First-principles data

According to r²SCAN, Se at the Ge position in alpha-PbO2-type GeO$_{2}$ (Pbcn) (substituted fraction x = 1/8) has a calculated widest gap in the density of states around E$_{F}$ of 2.494 eV and a calculated occupied-unoccupied gap of 2.494 eV. In the lab, undoped GeO2 (rutile, P42/mnm) shows a band gap of 4.68 eV (10 K, optical absorption).